First-principles data

Formula	Symmetry	System	Method	Remark	Result	measured
CuAlSn2O6	R3	-	DFT-r2SCAN	-	unit cell dimension a 5.259 Å; lattice parameter c 13.62 Å; ρ_calc 6.473 g/cc; average nearest-neighbor distance 1.973 Å; minimum first-shell distance around O 1.908 Å; maximum distance from O to its first-shell neighbors 2.135 Å	-
NaInTe2	P-4m2	-	PET-MAD-S 1.6 (machine-learned potential)	without LO-TO splitting	highest-frequency Γ mode without LO–TO splitting 184 cm⁻¹	-
SrAlF6	No. 225	(001)-plane biaxial strain: +2.4%	PET-MAD-S 1.6 (machine-learned potential)	-	softest optical mode frequency at q = 0 (negative if unstable) -33.65 cm⁻¹	-
ScAg2Zn3	No. 191	cell parameters taken from ScPd2Zn3	TM	-	average DOS within approximately ±0.2 eV of the Fermi level 0.439 states/eV per atom	-
BaIrRhO6	No. 149	-	SevenNet-0 (machine-learned potential)	-	polycrystalline shear modulus in the Voigt-Reuss-Hill approximation 21.79 GPa; polycrystalline Young's modulus (Hill) 60.12 GPa; elastic stiffness c11 128.2 GPa; elastic stiffness c12 91.66 GPa; elastic stiffness c13 61.38 GPa; elastic stiffness c33 92.03 GPa	-
In3AlS6	Cm	+2.4% shear strain between [100] and [010]	r2SCAN+D3(BJ)	doubtful: the cells may differ in a second way, such as a distortion that only some of them made, so their differences needn't come from the stated change	average nearest-neighbor distance 2.425 Å; minimum first-shell distance around In 2.482 Å; maximum distance from In to its first-shell neighbors 2.909 Å	-
AgSCO3F3	R-3	-	DFT (LDA)	-	volume per atom 13.1 Å³ per atom	volume = 14.78 Å³/atom (100 K, diffraction)
LaZrPd2Sb2	No. 164	-	MACE-MPA-0 (machine-learned potential)	-	polycrystalline shear modulus in the Voigt-Reuss-Hill approximation 37.96 GPa; polycrystalline Young's modulus (Hill) 100.6 GPa; elastic stiffness c11 175.1 GPa; elastic stiffness c12 78.45 GPa; elastic stiffness c13 67.93 GPa; elastic stiffness c33 110.5 GPa	-
cadmium metastannate	No. 63	-	DFT-r2SCAN	-	me* 0.18 m₀	-
Zr5TaC2N4	No. 187	-	DFT-PBEsol	without LO-TO splitting	highest-frequency Γ mode without LO–TO splitting 691 cm⁻¹	-
Mg4IrCu	No. 97	under 10 GPa pressure	r2SCAN+SOC	-	volume per atom 16.1 Å³ per atom	-
Ti2Mo	No. 69	-	optB86b-vdW	-	volume per atom 16.2 Å³ per atom	-
Na2GeBr4	Cmmm	-	MS1	-	volume per atom 30.3 Å³ per atom	-
Au2PtZn4	No. 166	-	rev-vdW-DF2	-	average DOS within approximately ±0.2 eV of the Fermi level 0.226 states/eV per atom	-
Na3MoO3F3	No. 146	-	PET-OMat-S (machine-learned potential)	-	volume per atom 13.9 Å³ per atom	volume = 13.31 Å³/atom (diffraction)
Mn2PdGe	No. 123	-	r2SCAN+SOC	-	net magnetization 2.03 Bohr magnetons per atom	-
CuIrSnS4	No. 74	-	DFT-r2SCAN	-	volume per atom 18.8 Å³ per atom	-
MgTaSb	P4/nmm	-	WC	-	average DOS within approximately ±0.2 eV of the Fermi level 0.755 states/eV per atom	-
V6Al2C	Immm	-	vdW-DF3-opt1	-	volume per atom 12.7 Å³ per atom	-
Ba2Br5	No. 72	(001)-plane biaxial strain: -0.75%	HSE12s	-	calculated E_gap 0.00 eV	-
NbPt3	No. 221	-	DFT-PBEsol	-	compression modulus 279 GPa	-
PN2F5	No. 1	-	DD-RSH-CAM	-	calculated direct band gap 15.64 eV	-
Cd2HgZnTe4	No. 160	-	PET-MAD-S 1.6 (machine-learned potential)	-	E_f -0.48 eV per atom	-
Al2SbAs	No. 115	-	revTPSS	-	calculated E_gap 0.77 eV	-
Hf2Al	No. 140	-	PET-OMat-S (machine-learned potential)	-	volume per atom 20.4 Å³ per atom	-
MnZn4	No. 229	-	TPSS	not the ground state	average DOS within approximately ±0.4 eV of the Fermi level 0.680 states/eV per atom; largest on-site spin moment 2.988 Bohr magnetons	-
Ru2Ge	No. 189	-	DFT-r2SCAN	-	E_f 0.04 eV per atom	-
Ge3STe2	No. 8	-	PET-OMat-S (machine-learned potential)	-	compression modulus 29 GPa	-
CTi2	No. 164	-	DFT-PBEsol	-	phonon-limited in-plane resistivity ρab at 300 K 17.77 μΩ·cm; e-ph resistivity at 300 K (I ∥ c) 38.28 μΩ·cm; e-ph coupling constant 0.243; electron mean free path at 300 K 7.247 nm	-
Ba2Sr4Ni2SO7	P-1	-	DFT-PBEsol	doubtful	me* 1.81 m₀	-
TaPt5	C2/m	-1.5% biaxial strain in the (001) plane	DFT-HSE06	-	average DOS within approximately ±0.2 eV of the Fermi level 0.407 states/eV per atom; strain energy Es 7.742 meV/atom; avg. in-plane stress (+ = tension) -5.565 GPa	-
HfTiSe2Te2	No. 6	-	optB88-vdW	-	average DOS within approximately ±0.2 eV of the Fermi level 0.305 states/eV per atom	-